Simulation summary

With rigid-ion Morse (force field), we obtain for ordered Sn₀.₅Ge₀.₅O₂ (P2₁/c, No. 14) (-0.75% biaxial strain parallel to (100)) an average volume per atom of 10.5 Å3/atom. Calculations on HgZnSeTe (P3m1) with LDA yield an average volume per atom of 27.2 Å3/atom. With rigid-ion Morse (force field), we obtain for Ba2SnTiO6 (Amm2) (remark: doubtful) an average volume per atom of 13.4 Å3/atom. Calculations on Sc₂Ge₃Te₆ (R3m, No. 160) with LDA yield an average volume per atom of 26.8 Å3/atom. When BaSnO3 (Pm-3m) is measured, the volume is 13.87 Å³/atom (diffraction). Calculations on cubic barium tin oxide with vdW-DF2 yield an average volume per atom of 15.9 Å3/atom. With MACE-MPA-0 (machine-learned potential), we obtain for BaZrAu₄Al₄ (P4mm, No. 99) (at 8 GPa) an average volume per atom of 19.2 Å3/atom. Calculations on ZrSnS4 (Cmmm) with PET-OMat-S (machine-learned potential) yield an average volume per atom of 23.7 Å3/atom. With SevenNet-l3i5 (machine-learned potential), we obtain for GeZnO2 (P-4m2) an average volume per atom of 15.0 Å3/atom. With GGA-PBE, we obtain for NbZrCrN₃ (I4mm, No. 107) (remark: not the ground state) an average volume per atom of 10.9 Å3/atom. Calculations on Gd2Mn3Fe12Cu2 (R-3m) with PBE+U yield an average volume per atom of 13.3 Å3/atom. Calculations on CuAu-type In₀.₅Ga₀.₅As (-1.5% biaxial strain parallel to (001)) with GGA-PBE yield an average volume per atom of 26.2 Å3/atom. Experiment gives CdS (F-43m) a volume of 24.81 Å³/atom (diffraction). Calculations on CdS (cadmium sulphide) (R3m, No. 160) with Stillinger-Weber (force field) yield an average volume per atom of 24.8 Å3/atom.